Calculated properties

Compound, Space group, Method, Remark, top zone-centre optical mode [1/cm], measured
monoclinic AuAsSe, "Cm, monoclinic", r2SCAN+rVV10, without LO-TO splitting, 225, -
PtSbAs, P213, r²SCAN, without LO-TO splitting, 245, -
tetragonal Zn2GeO4, "P4122, tetragonal", r²SCAN, without LO-TO splitting, 722, Zn2GeO4 (R-3): highest zone-centre phonon 802 cm⁻¹ (micro-Raman)
Ca2CrAsO6, P21/m, r2SCAN+U, without LO-TO splitting, 780, -